Calculated properties

lithium cobalt silicide LiCo<sub>2</sub>Si (space group Fm-3m) | MACE-MPA-0 (machine-learned potential) (remark: without LO-TO splitting) | highest zone-center phonon: 467 cm⁻¹
strontium vanadium palladium oxide SrV<sub>2</sub>PdO<sub>8</sub> (space group P-3) | PET-MAD-S 1.6 (machine-learned potential) (remark: without LO-TO splitting) | highest zone-center phonon: 966 cm⁻¹
lithium silver phosphide LiAgP<sub>2</sub> (space group C2/m) | PBEsol (remark: without LO-TO splitting) | highest zone-center phonon: 480 cm⁻¹
zirconium ruthenium cobalt silicide ZrRuCoSi<sub>2</sub> (space group I-4m2) | HSE06 (remark: without LO-TO splitting) | highest zone-center phonon: 503 cm⁻¹
tungsten titanium molybdenum telluride W<sub>2</sub>TiMoTe<sub>8</sub> (space group Pmm2) | rVV10 (remark: without LO-TO splitting) | highest zone-center phonon: 256 cm⁻¹
copper cadmium tin telluride Cu<sub>2</sub>CdSnTe<sub>4</sub> (space group I-42m), uniaxial [100] strain of +2.25% | PET-MAD-S 1.6 (machine-learned potential) (remark: without LO-TO splitting) | highest zone-center phonon: 180 cm⁻¹; vs measured: unstrained Cu2CdSnTe4 (I-42m): highest zone-centre phonon = 196 cm⁻¹ (powder, Raman)
Sr3BaO4 (space group Pm-3m) | PBEsol (remark: without LO-TO splitting) | highest zone-center phonon: 292 cm⁻¹
Ta<sub>4</sub>NiIr<sub>7</sub> intermetallic (space group C2/m), +2% biaxial strain parallel to (001), zero out-of-plane strain | PBEsol (remark: without LO-TO splitting) | highest zone-center phonon: 188 cm⁻¹